Calculated properties

With DD-r2SCANH, we obtain for a neutral P interstitial in B4P2AsSb (P-4m2, tetragonal) (simulation box of 32 atoms) a calculated largest spacing between adjacent energy levels near the Fermi level of 0.672 eV, a calculated highest occupied to lowest unoccupied eigenvalue gap of 0.672 eV, a total magnetic moment per cell of 1 Bohr magnetons and a largest local spin magnetic moment μ_spin of 0.139 Bohr magnetons.
In experiments on undoped LaScO3 (Pnma), the band gap is 6.0 eV (onset of optical conductivity). With HSE06, we obtain for a neutral vacant O site in lanthanum scandium oxide (P-6m2, hexagonal) (simulation box of 45 atoms) (remark: doubtful: the moment doesn't fit the electron count, so bands are partly filled on this k-mesh) a calculated largest spacing between adjacent energy levels near the Fermi level of 2.515 eV, a calculated highest occupied to lowest unoccupied eigenvalue gap of 0.000 eV, a total magnetic moment per cell of 1 Bohr magnetons and a largest local spin magnetic moment μ_spin of 0.047 Bohr magnetons.
Calculations on Mn substituting for W in BaW2O6 (C2/m) (1 in 8) with HSE06 yield a calculated largest spacing between adjacent energy levels near the Fermi level of 1.952 eV, a calculated highest occupied to lowest unoccupied eigenvalue gap of 1.952 eV, a total magnetic moment per cell of 5 Bohr magnetons and a largest local spin magnetic moment μ_spin of 4.526 Bohr magnetons.
Calculations on a neutral As-on-P antisite defect (site 3 of 4) in ordered Ga0.125Al0.875P0.5As0.5 (P1, triclinic) (simulation box of 32 atoms) with PBEsol yield a calculated largest spacing between adjacent energy levels near the Fermi level of 1.235 eV and a calculated highest occupied to lowest unoccupied eigenvalue gap of 1.235 eV.
With HSE06, we obtain for a neutral vacant S site (next to 4 Pb and 2 Sn) in PbCdSn2S4 (Pm, monoclinic) (simulation box of 32 atoms) (remark: doubtful) a calculated largest spacing between adjacent energy levels near the Fermi level of 0.222 eV.
With DD-r2SCANH, we obtain for Pd substituting for Si in pyrochlore indium pyrosilicate (1-in-8 replacement) a calculated largest spacing between adjacent energy levels near the Fermi level of 5.017 eV and a calculated highest occupied to lowest unoccupied eigenvalue gap of 5.017 eV.
With HSE06, we obtain for Na substituting for Cd in stannite Cu2CdSnTe4 (1-in-4 replacement) a calculated largest spacing between adjacent energy levels near the Fermi level of 0.813 eV and a calculated highest occupied to lowest unoccupied eigenvalue gap of 0.000 eV.
Calculations on K9Ba9Sb8Te (P1, triclinic) (middle pair) with HSE06 (remark: doubtful: the k-mesh, or the interpolation on it, may be too coarse) yield a calculated largest spacing between adjacent energy levels near the Fermi level of 1.115 eV.